Computed values

Formula	Symmetry	Case	Functional	Remark	Result	expt.
UIn	P4/mmm, no. 123	-	DFT-PBEsol	-	polycrystalline shear wave velocity 2.078 km s⁻¹; elastic-constant Debye temperature T_D 246.9 K	-
Ga₄NAsSb₂	P3m1, no. 156	-	DFT-PBEsol	-	formation energy 0.06 eV per atom	-
In₂AlN₃	P3m1, no. 156	under uniaxial strain of +1% in the [0001] direction	DFT (LDA)	-	computed lowest direct bandgap 0.268 eV	-
In₂SSe₂	R3m, no. 160	lattice parameters set to Sb₂SSe₂ values	DFT (LDA)	-	computed lowest direct bandgap 0.564 eV	-
Pt₂NiAl₃	P4̄m2, no. 115	under an applied pressure of 4 GPa	LAK	-	D(E) averaged from about 0.2 eV below to about 0.2 eV above E_F 0.466 states/eV per atom	-
C₂H₁₂B₂N₂	P2₁/c, no. 14	-	DD-PBE0	-	computed lowest direct bandgap 9.632 eV	-
CaRhO₃	Cmcm, no. 63	-	vdW-DF-cx	-	net magnetic moment μ 0.18 Bohr magnetons per atom	-
Ca₇Bi₃O₂	I4/mmm, no. 139	ε_biax = +2.4% in the (001) plane	MS-PBEl	-	computed energy band gap 0.00 eV	-
Ag₂ZnSiO₄	Pc, no. 7	-	DFT (r2SCAN)	-	distance from silicon to the closest atom in its first coordination shell 1.634 Å; maximum first-shell bond length around silicon 1.643 Å	-
ZrP₁₂	Fm3̄m, no. 225	-	HISS	-	computed energy band gap 0.00 eV	-
CCl₃F₃Si	C2/m, no. 12	under an applied pressure of 1 GPa	DFT (LDA)	-	volume per atom 17.2 Å³ per atom	CCl3F3Si (C2/m) at ambient pressure: volume 21.24 Å³/atom (diffraction)
NaAgGa₂Te₄	I4̄2m, no. 121	-	DFT (r2SCAN)	-	formation energy -0.47 eV per atom	-
MnSbS₂Br	C2/m, no. 12	-	DFT (LDA)	-	net magnetic moment μ 1.00 Bohr magnetons per atom	-
KGa6	Pm-3m	-	DFT (r2SCAN)	-	formation energy 0.01 eV per atom	-
NiCu₆Zn	P4/mmm, no. 123	ε_biax = -1.5% in the (001) plane	DFT (r2SCAN)	-	lattice parameter along the a axis 5.009 Å; lattice constant c 3.647 Å; volumetric mass density 9.170 g/cm3; mean distance to the closest neighbouring atom 2.488 Å; distance from nickel to the closest atom in its first coordination shell 2.504 Å; maximum first-shell bond length around nickel 2.526 Å	-
Sr₂FeTaO₆	P4/mmm, no. 123	under biaxial strain of +3% in the (001) plane, other dimensions fixed	DFT (r2SCAN)	-	D(E) averaged from about 0.2 eV below to about 0.2 eV above E_F 0.113 states/eV per atom; near-E_F spin polarization -63.52 %; maximum local spin moment 4.108 μ_B; total energy per atom referenced to zero strain 27.30 meV per atom; mean in-plane stress σ_∥ (positive = tensile) 11.02 GPa	-
A15 W	-	under uniaxial strain of -1.5% in the [110] direction	PET-OMat-S (machine-learned potential)	-	volume per atom 16.3 Å³ per atom	unstrained W (Pm-3n): volume 16.42 Å³/atom (diffraction)
ZnMn₂TiO₆	R3, no. 146	ε_biax = -0.75% in the (0001) plane	revPBE0	-	net magnetic moment μ 0.20 Bohr magnetons per atom	-
WMg₆	Fm3̄m, no. 225	-	DFT (LDA)	-	formation energy 0.35 eV per atom	-
NaSb	P2₁/c, no. 14	-	revTPSS	-	average electron effective mass 0.27 m_e	-
ZrRhAl₅	P4/mmm, no. 123	-	vdW-DF3-opt2	-	D(E) averaged from about 0.2 eV below to about 0.2 eV above E_F 0.330 states/eV per atom	-
BaSr2Co3O6	C2	-	MACE-MPA-0 (machine-learned potential)	without LO-TO splitting	maximum zone-center phonon frequency (no LO-TO splitting) 532 cm^-1	-
NaAlSi	P4/nmm, no. 129	ε_biax = -2% in the (001) plane	PBEsol+D3(BJ)	-	D(E) averaged from about 0.2 eV below to about 0.2 eV above E_F 0.182 states/eV per atom; total energy per atom referenced to zero strain 6.608 meV per atom; mean in-plane stress σ_∥ (positive = tensile) -2.580 GPa	-
RbBeP	P6₃/mmc, no. 194	-	DFT (LDA)	-	m_h* (harmonic average over directions) 0.406 m_e	-
CaSb2RuO6	R3	-	hybrid DFT (HSE06)	doubtful	net magnetic moment μ 0.20 Bohr magnetons per atom	-
SnSe₂	R3̄m, no. 166	under uniaxial strain of +2% in the [112̄0] direction	vdW-DF-cx	-	computed energy band gap 0.00 eV	unstrained SnSe2 (CdI2 type (C6), P-3m1): band gap 1.0 eV (indirect)
Pb₃ZnTe₄	R3̄m, no. 166	lattice parameters set to Pb₃CdTe₄ values	DFT-PBEsol	-	computed energy band gap 0.00 eV	-
TmCsTe₂	R3̄m, no. 166	-	DFT-PBEsol	-	volume per atom 37.9 Å³ per atom	-
Ta₂Zn₃Al₃	Pmmm, no. 47	-	revTPSS	-	computed energy band gap 0.00 eV	-
MgCd₂Sn₂S₅	R3̄m, no. 166	-	DFT (r2SCAN)	-	volume per atom 21.5 Å³ per atom	-
ordered Ba₀.₅Sr₀.₅HgSb	P3̄m1, no. 164	under an applied pressure of 2 GPa	DFT-PBEsol	-	D(E) averaged from about 0.2 eV below to about 0.2 eV above E_F 0.325 states/eV per atom	-
ordered Sr₅N₂Se₀.₅S₁.₅	P1, no. 1	-	hybrid DFT (HSE06)	-	volume per atom 25.4 Å³ per atom	-